As measured, YH2 (Fm-3m) has a volume of 12.02 Å³/atom (diffraction). We ran revTPSS on delta-yttrium dihydride and found that its volume is 12 Å³/atom.

When AlO(OH) (Pnma) is measured, the volume is 7.38 Å³/atom (diffraction). We ran HSE06+D3 on diaspore (aluminium oxyhydroxide) and found that its volume is 7 Å³/atom.